Calculated properties

With DFT-r2SCAN, we obtain for Pt4Cu3 in R3, rhombohedral ([1-100] axis strained uniaxially by -0.5%) a V/N of 13.9 A^3/atom.
Calculations on Ni4InSn2Sb in I4/mmm, tetragonal with DFT-PBEsol yield a V/N of 17.4 A^3/atom.
With MACE-MPA-0 (machine-learned potential), we obtain for LaZn2GaAl in Imm2, orthorhombic ((001)-plane biaxial strain: +0.5%) a V/N of 20.2 A^3/atom.
Calculations on Sr4CrFeO6 in C2/m, monoclinic ([001] axis strained uniaxially by -0.8%) with MACE-MPA-0 (machine-learned potential) yield a V/N of 15.6 A^3/atom.
Calculations on ScGeSbTe4 in R3m with r2SCAN+rVV10 yield a V/N of 30.2 A^3/atom.
With DFT-r2SCAN, we obtain for MoNi9As2 in P4/mmm, tetragonal ((110)-plane biaxial strain: +3.6%) a V/N of 11.9 A^3/atom.
With EAM (force field), we obtain for MgPt5Al2 in I4/mmm, tetragonal (remark: doubtful: it relaxed to a cell whose proportions differ from the given one's by over 8%) a V/N of 15.3 A^3/atom.
Calculations on Ga4Al2N5P in Cm, monoclinic with DFT-r2SCAN yield a V/N of 12.4 A^3/atom.
With DFT-PBEsol, we obtain for Zr4Mg in C2/m, monoclinic a V/N of 22.1 A^3/atom.
Calculations on Ca2Ir3As4 in P4mm, tetragonal with mBEEF yield a V/N of 18.8 A^3/atom.
Calculations on ordered Sc2Ni3Sn0.5Ge1.5 in Pm, monoclinic (P = 3 GPa) with DFT-PBEsol yield a V/N of 14.6 A^3/atom.
With MACE-MPA-0 (machine-learned potential), we obtain for ordered Zr0.75Ti0.25Sb in P-6m2, hexagonal (P-6m2 ordering, 50% unlike pairs) a V/N of 23.8 A^3/atom.
Calculations on cubic AlBiO3 with DFT-PBEsol yield a V/N of 10.6 A^3/atom.
Calculations on Li4CoN2 in Immm, orthorhombic with DFT-r2SCAN yield a V/N of 12.5 A^3/atom.
Calculations on Cr4Ge2CN in P-3m1, trigonal (spin-paired calculation) with DFT-r2SCAN yield a V/N of 11.0 A^3/atom.
Calculations on UFe4Al in F-43m, cubic with DFT-PBEsol (remark: doubtful) yield a V/N of 13.1 A^3/atom.
Experimentally, CaZrO3 (Pnma) at ambient pressure has a volume of 12.87 Å³/atom (diffraction). With rigid-ion Morse (force field), we obtain for orthorhombic perovskite calcium zirconium trioxide (P = 8 GPa) a V/N of 12.4 A^3/atom.
Calculations on Ni3AuSn2 in P63/mmc, hexagonal ((0001)-plane biaxial strain: +0.75%) with DFT-PBEsol yield a V/N of 16.4 A^3/atom.
Experiment gives unstrained SiSe2 (Ibam) a volume of 28.25 Å³/atom (diffraction). Calculations on silicon(IV) selenide (SiSe2) in P-3m1, trigonal ((0001)-plane biaxial strain: +0.75%) with DFT (LDA) yield a V/N of 20.7 A^3/atom.
With SevenNet-0 (machine-learned potential), we obtain for UCu2 in Cmcm, orthorhombic a V/N of 16.6 A^3/atom.
With GAM, we obtain for stannite-type Cu2HgSnS4 ([100] axis strained uniaxially by -3%) a V/N of 22.8 A^3/atom.
With r2SCAN+SOC, we obtain for Sr2Cu2Al in R-3m, rhombohedral ((0001)-plane biaxial strain: -2.4%) a V/N of 27.9 A^3/atom.
With BEEF-vdW, we obtain for HfTi2Te6 in P-31m, trigonal (P-31m ordering, 33% unlike pairs) a V/N of 29.5 A^3/atom.
With DFT-PBEsol, we obtain for Bi2SSe2 in C2/m a V/N of 29.1 A^3/atom.
Calculations on Pt5Cu in P-62m, hexagonal with MACE-MPA-0 (machine-learned potential) yield a V/N of 15.2 A^3/atom.
Calculations on Cs2NaSbO4 in I-4 (at 1.5 GPa) with DFT-r2SCAN yield a V/N of 20.8 A^3/atom.
With DFT-r2SCAN, we obtain for AuCu2GaTe4 in Fmm2 a V/N of 27.3 A^3/atom.
With DFT-r2SCAN, we obtain for InGa3AlSb5 in Cm (+1.5% uniaxial strain along [1-100]) a V/N of 30.5 A^3/atom.
With DFT-PBEsol, we obtain for TiNb6Au in Amm2 a V/N of 17.2 A^3/atom.
Calculations on CsNaTeSe in P3m1 with DFT-PBEsol yield a V/N of 38.9 A^3/atom.
With DFT-HSE06, we obtain for Mo2Ag2CoAl3 in P4mm, tetragonal (remark: doubtful) a V/N of 15.3 A^3/atom.
With DFT (LDA), we obtain for TiMo4Cu in F-43m, cubic a V/N of 15.5 A^3/atom.